First-principles data

[PET-MAD-S 1.6 (machine-learned potential)] rhombohedral V2GaC (R-3m): elastic constant C44 = 104.2 GPa, Poisson's ratio (Hill average) = 0.219, longitudinal speed of sound in a polycrystal = 6.687 km/s, transverse speed of sound in a polycrystal = 4.013 km/s, elastic Debye temperature = 579.3 K
[MGGAC] tetragonal Y2SiCrO8 (I-4) (remark: doubtful): hole mass (harmonic mean over directions) = 4.291 m_e
[DFT (LDA)] Nb2Co4Si3 (P-3m1) (remark: without LO-TO splitting): highest zone-center phonon frequency = 382 cm-1
[DFT (r2SCAN)] HfWO4 (I-4m2): volume = 12.5 Å³/atom
[PET-OMat-S (machine-learned potential)] Pb2Zn2Se3Te (P3m1): formation energy = -0.46 eV/atom
[r2SCANh] triclinic Zn6S2Te3Se (P1), pressure: 2 GPa: calculated band gap = 2.36 eV
[r2SCAN0] BaHfSb2O8 (C2/m): calculated band gap = 5.43 eV
[rev-vdW-DF2] Hf4SnSe6Te4 (P3m1): density of states within about 0.4 eV of the Fermi level = 0.266 states/eV per atom
[DFT (r2SCAN)] rhombohedral BaIrF6 (R-3m), uniaxial strain ε = +3% along [11-20]: volume = 14.9 Å³/atom; vs lab value: unstrained BaIrF6 (R-3): volume 14.38 Å³/atom (293 K, diffraction)
[DFT (PBEsol)] hexagonal YbPt5 (P6/mmm), uniaxial strain ε = +0.8% along [0001]: volume = 17.6 Å³/atom
[DFT (r2SCAN)] orthorhombic MnPd2 (Fmmm): volume = 14.8 Å³/atom
[HISS] hexagonal UPd2Al3 (P6/mmm) (remark: not the ground state): calculated band gap = 0.00 eV; vs lab value: band gap 0 eV (a metal, no gap)
[r2SCAN+rVV10] orthorhombic Y2CoRu2 (Immm): net magnetic moment = 0.32 μB/atom
[MGGAC] triclinic C6H4S4 (P-1) (remark: doubtful): mean electron effective mass = 2.64 m_e
[DFT (PBEsol)] trigonal Ba3HfTiMnO9 (P3m1): volume = 12.7 Å³/atom
[DFT (r2SCAN)] orthorhombic In3AlSbP2As (Ima2), ε_biax = +2% in the (001) plane, all other strains zero: calculated band gap = 0.32 eV
[GW (G0W0@HSE06)] cubic C4H12Br4FeAs (F-43m), pressure: 2 GPa: calculated band gap = 4.74 eV
[hybrid DFT (HSE06)] ScIn2Ga2N5 (Imm2): calculated smallest direct gap = 1.996 eV
[hybrid DFT (HSE06)] triclinic Zn3SnHg2S6 (P1): volume = 23.7 Å³/atom
[WC] hexagonal SiP2O7 (P63/m), -1% (0001) biaxial strain: hole mass (harmonic mean over directions) = 1.826 m_e
[PBEsol+SOC] monoclinic Mg2MnWO6 (P21/c), magnetic ordering: ferromagnetic: largest spin moment on one atom = 4.287 μB, largest orbital moment on one atom, in size = 0.029 μB
[DFT (r2SCAN)] triclinic BeCu2SiTeSe3 (P1): mean electron effective mass = 0.29 m_e
[DFT (r2SCAN)] tetragonal HfZrTi2Pd4Cu4Ga4 (I-42m), pressure: 5 GPa: volume = 14.4 Å³/atom
[DFT (r2SCAN)] monoclinic PtNiGe2 (Pm), +2.4% (100) biaxial strain: lattice constant a = 5.857 Å, lattice constant b = 3.667 Å, lattice constant c = 11.36 Å, density = 10.87 g/cm³, mean distance to the nearest neighbour = 2.415 Å, shortest distance from Ge to its first shell of neighbours = 2.371 Å
[AM05] tetragonal WO3 (P4/nmm), +0.75% shear, axes [001] and [100]: energy relative to the unstrained cell = 0.149 meV/atom, shear stress = 0.450 GPa
[DFT (LDA)] Mg4S2SeTe (I-42m) (remark: doubtful): hole mass (harmonic mean over directions) = 0.899 m_e
[DFT (r2SCAN)] tetragonal ZnHgSe2 (P-4m2) (remark: doubtful: the gap is so narrow that the bands may be inverted): hole mass (harmonic mean over directions) = 0.087 m_e
[DFT (PBEsol)] trigonal NbMo3S2Se6 (P3m1) (remark: doubtful: it includes the strain energy of another functional's geometry): formation energy = -0.80 eV/atom
[hybrid DFT (HSE06)] orthorhombic Mo3Co3Ag2 (Pmm2): density of states within about 0.2 eV of the Fermi level = 0.517 states/eV per atom, spin polarisation near the Fermi level = 5.31 %, largest spin moment on one atom = 2.272 μB
[WC] hexagonal Ta4SnC2Se (P-6m2) (remark: doubtful: it includes the strain energy of another functional's geometry): formation energy = -0.53 eV/atom
[DFT (r2SCAN)] orthorhombic Ca3SiO (Imma), -4.5% (010) biaxial strain: calculated band gap = 0.00 eV; vs lab value: unstrained Ca3SiO (Imma): band gap 0.87 eV (powder, diffuse reflectance)
[TPSS] orthorhombic MgIrCuZn (Pmmm) (remark: doubtful: it includes the strain energy of another functional's geometry): formation energy = -0.21 eV/atom